When cubic perovskite lead(II) zirconate is calculated with HSE06, the calculated min. direct gap is 3.465 eV.

When 2H-carborundum (starting from the wurtzite structure) is calculated with PBE0@PBE, the calculated min. direct gap is 5.689 eV. When SiC (3C, F-43m) is measured, the smallest direct gap is 6.0 eV (298 K).

When cubic boron monoarsenide is calculated with GW (G0W0@PBE), the calculated min. direct gap is 4.109 eV. As measured, it has a smallest direct gap of 4.12 eV (298 K, ellipsometry).

When a 2D sheet of ordered SnSe$_{0.5}$Te$_{0.5}$ (+1% in-plane biaxial strain) is calculated with HSE06@PBE (remark: doubtful: the k-points may have missed a band edge, or a crossing of bands), the calculated min. direct gap is 1.281 eV.

We ran PBE on ordered Mg$_{0.5}$Zn$_{0.5}$O (P3m1, #156) (ε_[11-20] = -3%, uniaxial) and found that its calculated min. direct gap is 1.754 eV. Experiment gives Mg0.5Zn0.5O (alloy, P63mc) a band gap of 4.5 eV (film).

We ran PBE on a 2D sheet of moly disulfide (MoS$_2$) (+3.6% in-plane biaxial strain) and found that its calculated min. direct gap is 1.333 eV.

We ran GW (G0W0@PBE) on layered hexagonal scandium(III) nitride (starting from the wurtzite structure) and found that its calculated min. direct gap is 2.204 eV. As measured, ScN (rock-salt, Fm-3m) has a smallest direct gap of 2.1 eV.

When ordered HfS$_{1.75}$Se$_{0.25}$ (P3m1, #156) (-0.75% equibiaxial strain in (0001)) is calculated with LDA, the calculated min. direct gap is 0.764 eV.

We ran HSE06@PBE on ordered Ga$_{0.25}$Al$_{0.75}$N (P-43m, #215) (+2% equibiaxial strain in (001), other strain components zero) and found that its calculated min. direct gap is 4.218 eV. In experiments on Ga0.25Al0.75N (alloy, wurtzite, P63mc), the band gap is 5.25 eV (film, 300 K, deep-UV photoluminescence).

We ran GW (G0W0@LDA) on YScAlN$_3$ (P3m1, #156) and found that its calculated min. direct gap is 2.482 eV.

We ran PBE0 on zinc monoselenide (ZnSe) (-1% equibiaxial strain in (111)) and found that its calculated min. direct gap is 2.693 eV. Measurements on ZnSe (F-43m) find a band gap of 2.7 eV (p-type).

When ordered Mo$_{0.5}$W$_{0.5}$S$_{0.5}$Se$_{1.5}$ (P3m1, #156) (ε_[0001] = -1.5%, uniaxial) is calculated with B3LYP, the calculated min. direct gap is 1.812 eV.

When HfSn$_2$SiO$_8$ (Cmm2, #35) is calculated with HSE06@PBE, the calculated min. direct gap is 3.834 eV.

We ran mBJ on delafossite copper indium oxide (R-3m, #166) and found that its calculated min. direct gap is 1.490 eV.

When LiYO$_2$ (I4$_1$/amd, #141) (using the LiInO$_2$ cell parameters) is calculated with TPSS, the calculated min. direct gap is 4.152 eV.

We ran r²SCAN on LaAlNb$_2$O$_8$ (C2, #5) and found that its calculated min. direct gap is 3.749 eV.

We ran PBE0@PBE on ordered Sn$_{0.5}$Si$_{0.5}$O$_2$ (F-43m, #216) and found that its calculated min. direct gap is 5.466 eV.

We ran PBE on In$_2$AlSb$_3$ (I-4m2, #119) and found that its calculated min. direct gap is 0.305 eV.

When fresnoite (Ba$_2$TiSi$_2$O$_8$) is calculated with HSE06, the calculated min. direct gap is 6.052 eV.

When PbSbAsO$_6$ (P312, #149) (+2% equibiaxial strain in (0001), other strain components zero) is calculated with HSE06@PBE, the calculated min. direct gap is 3.315 eV.

When MoW3S8 (Imm2) (-1.2% uniaxial strain along [001]) is calculated with GFN1-xTB (tight binding), the calculated min. direct gap is 1.842 eV. In experiments on Mo0.25W0.75S2 (alloy, P63/mmc), the band gap is 2.27 eV (1 layer, 300 K, scanning tunnelling spectroscopy).

When a sheet of AgP2BiSe6 (+3% biaxial strain in its plane) is calculated with HSE06@PBE, the calculated min. direct gap is 2.348 eV.

When ordered Cd$_{0.5}$Zn$_{0.5}$S$_{0.75}$Se$_{0.25}$ (P3m1, #156) (+0.5% equibiaxial strain in (0001)) is calculated with B3LYP, the calculated min. direct gap is 2.193 eV.

When disilver carbonate (Ag$_2$CO$_3$) (C2/m, #12) (at 2.5 gigapascals) is calculated with HSE06@PBE, the calculated min. direct gap is 1.951 eV.